r²SCAN predicts that YCoGaGe₂ in I4mm has a volume of 17.3 Å^3/atom.
PBEsol ΔSCF, scaled to measurement gives Sr₃AlO₄F in I4/mcm an estimated E_abs (Ce³⁺, lowest 4f→5d) of 3.27 eV.
r²SCAN+rVV10 gives a LaLuSi(001) slab in I4/mmm a surface energy γ of 0.81 J/m².
r²SCAN+rVV10 predicts that Hg₂SiO₄ in Fddd has a formation energy per atom of -1.55 eV/atom.
PBE predicts that an YPb₂(021) slab in Cmcm has a workfunction of 3.92 eV.
Tsu-Esaki tunnelling with the PBEsol/HSE06 barrier and PBEsol band mass gives TiC/2.1 nm HfO₂/0.7 nm SiO₂ (O-plane vacancies: 3, contact-plane vacancies: 4, 2nd plane: 3 N + 1 O) a log₁₀ of the gate current density Jg of -2.96 A/cm².
r²SCAN energies of spin-polarised determinants gives the NV⁻ center in 3C-SiC with one Sn and two Ge cap atoms under (+0.8, −0.4, +0.2)% strain a singlet energy relative to the triplet of 0.14 eV.
r²SCAN gives monoclinic Gd2O3 in C2/m a calculated direct band gap of 4.21 eV. Measurements on it find an optical gap of 5.1 eV (roughly, at an unstated temperature, by electron energy-loss spectroscopy, on a thinned polycrystal).
Our DFT code (PBEsol) gives Si: the Si(001) surface with 1 B, 2 Cl and 1 H added, structure 7debd7 a total energy change from the initial state of -0.05 eV.
Our DFT code (r²SCAN) predicts that BAs doped to 10^19.75 cm⁻³ with beryllium and grown at 800 °C with the anion chemical potential a fraction 1 of the way from the anion-poor to the anion-rich limit (remark: in holes, at the solubility limit) has a base-10 logarithm of the doping limit per cm³ of 19.29.
HSE06 gives LiLaTe₂ in I4₁/amd a calculated direct band gap of 1.85 eV.
Our DFT code (r²SCAN) gives BP doped to 10^18 cm⁻³ with beryllium and grown at 1100 °C with the anion chemical potential a fraction 1 of the way from the anion-poor to the anion-rich limit a log10 p (cm^-3) of 17.82, an acceptor level above the valence band maximum of 0.0727 eV, a log₁₀ of the solubility C_sol in cm⁻³ of 18.22 and a thermodynamic supersaturation of -0.0663 eV.
VASP (PBEsol with hybrid band edges) predicts that SnS with 50% SnSe, doped with 10^18.6 cm⁻³ Na, grown at 300 °C with anion share 1 has a log10 p (cm^-3) of 18.62, an acceptor level above the valence band maximum of 0.00151 eV, a log₁₀ of the solubility C_sol in cm⁻³ of 19.56 and a thermodynamic supersaturation of -0.231 eV.
r²SCAN predicts that a LaPdSi₃(100) slab in I4mm has a r2SCAN activation energy for H₂ dissociation from the gas phase of 0.61 eV, an Ea(H₂* dissociation, r2SCAN) of 0.74 eV, a H₂ dissociation TS energy (r2SCAN) of 0.61 eV, a H₂ adsorption energy ΔE_ads in the molecular state from r2SCAN of -0.13 eV and an E_ads(dissociated H₂, adjacent fragments, r2SCAN) of 0.01 eV.
r²SCAN gives the (111) surface of Ba2AgAu in Amm2 a surface energy γ of 0.45 J/m².
Our DFT code (r²SCAN) gives silicon alloyed with 20% germanium and grown at 650 °C with 10^19.4 gallium atoms per cubic centimeter (remark: an upper limit) a compensating charge density (log10 of the value in cm⁻³) of 12.
r²SCAN+rVV10 predicts that Ga₂SnO₄Cl₂ in C2/m has a volume of 15.1 Å^3/atom.
VASP (PBEsol) gives Be-doped (10^18.95 cm⁻³) GaP alloyed with 35% GaAs and grown at 1000 °C with an anion share of 0.45 (remark: in holes, at the solubility limit) a base-10 logarithm of the doping limit per cm³ of 20.63.
r²SCAN predicts that Ba₃Si₆O₁₂N₂ in P-3 has a magnetic moment of 0.00 Bohr magnetons per atom.
RPBE gives a La₂RhGa(001) slab in Amm2 a RPBE molecular adsorption energy of N₂ of -0.82 eV.
PBE gives B2 LaTe a volume of 30.6 Å^3/atom. In the lab, LaTe (Fm-3m) shows a volume of 33.11 Å³/atom (diffraction).
r²SCAN gives BaErCu3Zn in P3m1 a volume of 21.6 Å^3/atom.
HSE06 gives Ba₂CdAs₂ in Cmc2₁ a calculated bandgap of 1.02 eV.
r²SCAN gives Ca₂SbBr in I4₁/amd a calculated direct band gap of 1.54 eV.
r²SCAN predicts that the (103) surface of ThRu2Ge2 in I4/mmm has a workfunction of 4.08 eV.
PBE predicts that a fcc Al(111) slab has a workfunction of 4.02 eV. Experiment gives the (111) surface of Al (Fm-3m) a work function of 4.25 eV (single crystal, (111) face, clean surface).
r²SCAN+rVV10, averaged at 300 K predicts that Na₂PbF₆ in P4₂/mnm has an average effective mass of holes of 7.50 mₑ.
HSE06 predicts that NiZrS2 in P3m1 has a calculated direct band gap of 1.10 eV and a ρ of 5.25 g/cm³.
VASP (PBEsol) gives Si with 30% Ge, doped with 10^20 cm⁻³ Ga, grown at 900 °C a log10 p (cm^-3) of 20.00, an acceptor level above the valence band maximum of 0.0277 eV, a log₁₀ of the solubility C_sol in cm⁻³ of 20.42 and a thermodynamic supersaturation of -0.164 eV.
r²SCAN gives BN: monolayer hexagonal BN with 2 N removed, structure debe3f a total energy change from the initial state of -1.68 eV.
r²SCAN+rVV10 gives Na₂CoIrS₄ in R-3m a ρ of 5.25 g/cm³, a decomposition energy (negative if stable) of 32 meV per atom and a cohesive energy (E_coh) of 4.22 eV/atom.
r²SCAN, with faces that a learned potential relaxed and DFT didn't predicts that La₂O₂Se in P-3m1 has a 5 nm particle formation energy from slabs optimized with a machine learning potential rather than DFT of -3.253 eV/atom.